Compound  Space group  System  experiment  Theory  Remark  Result
MgSnSSe  R3m  -  -  PET-OMAD-S (machine-learned potential)  -  mean atomic volume 22.1 Å^3/atom
CdSnP2 (cadmium tin phosphide)  R3m, rhombohedral  -  CdSnP2 (chalcopyrite, I-42d): density = 4.853 g/cm³ (X-ray)  DFT (PBE)  -  a-axis length 4.228 Å; lattice constant c 20.55 Å; density 4.589 g/cm^3; mean nearest-neighbour distance 2.531 Å; closest atom–atom distance 2.472 Å
CoMoSi  F-43m, cubic  -  -  WC  doubtful: the average over energy may be far from the value at the Fermi level itself, and can even change the other way  N(E) within ~0.4 eV of EF 1.050 states/eV per atom; spin polarization near EF 31.13 %
GeO4Si  C2221, orthorhombic  (110) surface, film thickness 15.0 Å  -  HSE06@PBE  -  electron affinity 3.53 eV
MgTa2O6 (magnesium tantalate)  P42/mnm, tetragonal  (001) surface, film thickness 18.4 Å  -  DFT (PBE)  -  VBM depth below vacuum 7.24 eV
Ge4TiV  F222, orthorhombic  -  -  r2SCAN meta-GGA  -  mean atomic volume 15.1 Å^3/atom
TiVO4  Pc  -  -  DFT (PBEsol)  -  N(E) within ~0.4 eV of EF 0.350 states/eV per atom; spin polarization near EF 84.23 %; maximum site-projected spin moment 0.942 μB
NbO8Ta3  P4/mmm, tetragonal  -  -  DFT (PBE)  -  a-axis length 3.541 Å; lattice constant c 10.03 Å
InN2Sc  R-3m, rhombohedral  germanium substituting for nitrogen, 1-in-14 replacement  -  DFT (PBEsol)  doubtful  total spin moment per cell 0.421 μB; maximum site-projected spin moment 0.094 μB
CHfN2Ti2  I4/mmm, tetragonal  (110) surface, film thickness 8.8 Å  -  DFT (PBEsol)  -  work function Φ 3.08 eV
GeSeS  Ima2  -  -  PBE+D3(BJ)  -  electron effective mass 0.50 m₀
SSeSn  P-6m2, hexagonal  -  -  rVV10  -  mean atomic volume 24.4 Å^3/atom
Al2CO (aluminum monoxycarbide)  Ima2, orthorhombic  (010) surface, film thickness 7.8 Å  -  DFT (PBE)  -  VBM depth below vacuum 4.19 eV
hexagonal cadmium selenide  -  (11-20) surface, film thickness 8.6 Å  bulk CdSe (α, P63mc): band gap = 1.74 eV (298 K)  HSE06 hybrid DFT  -  theoretical electronic band gap 2.50 eV
H4TiZr  C2/m, monoclinic  neutral oxygen in an interstitial position, 24 atoms/cell  -  r2SCAN meta-GGA  -  largest host-atom relaxation distance 2.270 Å
SnGeTe2  Cm  (010) surface, 8.5 Å film  -  DFT-LDA  -  extent of the slab's atomic coordinates along the surface normal 6.595 Å; closest atom–atom distance 2.752 Å
CdPbPt  -  (110) thin film, about 9 Å thick, with mercury in place of the outermost cadmium  -  DFT (PBE)  doubtful  N(E) within ~0.2 eV of EF 0.487 states/eV per atom
Cl8HfZr  P-1, triclinic  -  -  SevenNet-0+D3(BJ) (machine-learned potential)  -  ΔHf -1.99 eV/atom
HfOSi  P4/nmm, tetragonal  (100) surface, film thickness 6.5 Å  -  rev-vdW-DF2  -  work function Φ 4.37 eV
W2C  Pbcn  -  band gap = 0 eV (orthorhombic, metallic, no gap)  DFT (PBEsol)  -  theoretical electronic band gap 0.00 eV
S6Sn2Ti  C2/m, monoclinic  2D form, 1-layer  -  PET-MAD-S 1.6+D3(BJ) (machine-learned potential)  -  ΔHf -0.82 eV/atom
2H-VTe2  P63/mmc  -  -  r2SCAN meta-GGA  -  magnetization M 0.33 μB/atom
L10 AgAu  P4/mmm  -  -  EAM (force field)  -  bulk elastic modulus 137 GPa
rock-salt strontium telluride  -  (110) surface, film thickness 11.7 Å  bulk SrTe (Fm-3m): smallest direct gap = 3.6 eV (optical spectroscopy)  HSE06@PBE  -  theoretical electronic band gap 2.17 eV